Computed values

B2 Co3 Li2 [Pbam, orthorhombic] by PBE => maximum atom-resolved spin moment 0.000 μ_B
LaB6 [Pm-3m], on the lattice of CaB6 by PBEsol => DOS within ~0.2 eV of E_F 0.128 states/eV per atom
Ge1 Hf2 Ni2 Si1 [Pmn21, orthorhombic] by MACE-MPA-0 (machine-learned potential) => bulk modulus B_0 160 GPa
zinc telluride [P63mc, hexagonal], -0.5% [0001] uniaxial strain by PBEsol => unit-cell parameter a 4.280 angstrom, unit-cell parameter c 13.95 angstrom, density 5.793 g/cm^3, mean distance to the closest neighbouring atom 2.615 angstrom, shortest Zn–neighbor distance in the first coordination shell 2.611 angstrom, d_max from Zn to its first coordination shell 2.624 angstrom; vs experiment: unstrained ZnTe (zincblende, F-43m): density = 5.64 g/cm³
karrooite (magnesium dititanate) [Cmcm, orthorhombic], P = 3 GPa by PET-OMat-S (machine-learned potential) => cell volume per atom 11.5 Å³/atom; vs experiment: MgTi2O5 (Cmcm) at ambient pressure: volume = 11.37 Å³/atom (diffraction)
Ge3Si3N8 [C2] by GLLB-SC => calculated bandgap 4.25 eV
A-type gadolinium sesquioxide, uniaxial ε_[0001] = +2.4%, ε_⊥ = 0 by PBE => maximum atom-resolved spin moment 6.773 μ_B, elastic strain energy 3.541 meV atom⁻¹, uniaxial stress σ (positive in tension) 3.650 GPa
Au1 Bi1 Sn1 Te4, freestanding sheet by PBE => enthalpy of formation -0.09 eV per atom
Pd2Co2SeSTe2 [P3m1] by PBEsol => calculated bandgap 0.00 eV
Co1 Fe1 Ni5 Pt1 [P4/mmm, tetragonal], +2.4% [110] uniaxial strain by PET-OMat-S (machine-learned potential) => cell volume per atom 11.7 Å³/atom
19H-carborundum by HSE06@PBE => calculated bandgap 2.91 eV; vs experiment: SiC (6H, P63mc): band gap = 3.05 eV
Nb1 O6 Sn1 Sr2 [I4/m, tetragonal] by revTPSS (remark: doubtful: it includes the strain energy of another functional's geometry) => enthalpy of formation -2.47 eV per atom
Ge1 O6 Si2 [C222, orthorhombic], P = 10 GPa by r2SCAN => calculated min. direct gap 5.593 eV
Mo3 N4 Ta1 [R-3m, rhombohedral], P = 12 GPa by r2SCAN => cell volume per atom 10.0 Å³/atom
Ag1 Cu1 Pt1 Ta1 [Pmmm, orthorhombic] by PBE (remark: doubtful) => DOS within ~0.2 eV of E_F 0.702 states/eV per atom, avg. Fermi velocity v_F 3.702 10⁵ m/s
Ge1 Ni3 Pt1 Si3 [Pm, monoclinic] by PBE => bulk modulus B_0 158 GPa